Computed values

Within DFT (LDA), triclinic TiTeSe2S2 in P-1, triclinic is found to have a mean atomic volume of 22.0 Å³ per atom.

Within DFT (LDA), trigonal InGaSeTe in P3m1, trigonal ((0001) plane strained biaxially by -1%) is found to have a mean atomic volume of 27.9 Å³ per atom.

rhombohedral InCu2Sn4 in R-3m, rhombohedral was studied in DFT-r2SCAN, where its mean atomic volume equals 23.0 Å³ per atom.

Within DFT-PBEsol, Mg4LaAl3 in P4/mmm is found to have a mean atomic volume of 23.6 Å³ per atom.

low-temperature orthorhombic NaCN in Pmmn, orthorhombic was studied in PET-OMat-S (machine-learned potential), where its mean atomic volume equals 16.7 Å³ per atom.

tetragonal SrCdBiF in P4/nmm, tetragonal (uniaxially strained by -2% along [110]) was studied in DFT-PBEsol, where its mean atomic volume equals 23.7 Å³ per atom.

rhombohedral MgSe in R3m, rhombohedral was studied in SCAN, where its mean atomic volume equals 26.0 Å³ per atom.

hexagonal WMoCrC3 in P-6, hexagonal was studied in DFT-PBEsol, where its mean atomic volume equals 9.6 Å³ per atom.

Within AM05, monoclinic Sn5SSe4 in C2/m, monoclinic is found to have a mean atomic volume of 25.8 Å³ per atom.

Within DFT-PBEsol, tetragonal AgSbSn in I4mm, tetragonal is found to have a mean atomic volume of 23.0 Å³ per atom.

Within DFT-PBEsol, trigonal TiSi2C3 in P3m1, trigonal (uniaxially strained by -1% along [0001]) is found to have a mean atomic volume of 11.1 Å³ per atom.

orthorhombic In4PBiSb2 in Amm2, orthorhombic was studied in DFT-r2SCAN, where its mean atomic volume equals 33.5 Å³ per atom.

Within DFT-PBEsol, tetragonal Cu2GaBS4 in I-4, tetragonal is found to have a mean atomic volume of 15.9 Å³ per atom.

Within SOGGA11, tetragonal ZnIn2SnP4 in I-42m, tetragonal is found to have a mean atomic volume of 24.6 Å³ per atom.

Within MACE-MPA-0 (machine-learned potential), tetragonal CaPd2PSi in I4mm, tetragonal is found to have a mean atomic volume of 17.3 Å³ per atom.

Within DFT-r2SCAN, trigonal BaLaPd2P2 in P-3m1, trigonal is found to have a mean atomic volume of 22.8 Å³ per atom.

Within SCAN+rVV10, Sr2Sc2O5 in P4/mmm is found to have a mean atomic volume of 14.4 Å³ per atom.

As measured, SnSe (Fm-3m) has a volume of 27.27 Å³/atom (diffraction). rock-salt SnSe in Fm-3m, cubic was studied in DFT (LDA), where its mean atomic volume equals 25.7 Å³ per atom.

tetragonal MgZnTe2 in P-4m2, tetragonal ((100) plane strained biaxially by +0.5%) was studied in PET-OMat-S (machine-learned potential), where its mean atomic volume equals 32.2 Å³ per atom.

In experiments on unstrained RbLiBr2 (Cmcm), the volume is 31.56 Å³/atom (diffraction). Within DFT-PBEsol, orthorhombic RbLiBr2 in Immm, orthorhombic (uniaxially strained by +0.75% along [100]) is found to have a mean atomic volume of 30.7 Å³ per atom.

Within DFT-HSE06, tetragonal YNi2In4 in I4/mmm, tetragonal is found to have a mean atomic volume of 19.6 Å³ per atom.

trigonal In2Ga2S3Se in P3m1, trigonal (P = 4.5 GPa) was studied in HSE06+D3, where its mean atomic volume equals 22.3 Å³ per atom.

Experiment gives unstrained InN (P63mc) a volume of 15.39 Å³/atom (diffraction). cubic InN in F-43m, cubic (uniaxially strained by -1.2% along [111]) was studied in DFT-PBEsol, where its mean atomic volume equals 15.5 Å³ per atom.

Within DFT-HSE06, tetragonal NaHg2GaTe4 in I-42m, tetragonal is found to have a mean atomic volume of 34.9 Å³ per atom.